Computed values

Task: estimate the DFT (PBEsol) result for SnGeSi2O8 (space group Pm) (+0.75% biaxial strain in the (001) plane).
Answer: mean electron effective mass 0.32 electron masses

Task: estimate the HSE03 result for Sn3Si (space group P3m1) (-2% biaxial strain in the (0001) plane) (remark: doubtful: the step to a band edge, which was taken from another method's bands, may not hold here).
Answer: calculated smallest direct gap 0.233 eV

Q: What does RPBE give for LiLaTiO4 (space group P4/nmm) (-0.75% biaxial strain in the (001) plane)?
A: The calculated band gap is 2.3 eV.

Q: What does PET-OMat-S (machine-learned potential) give for thortveitite-type In2Si2O7?
A: The volume is 12 Å³ per atom.
Experiment gives it a volume of 11.89 Å³/atom (300 K, diffraction).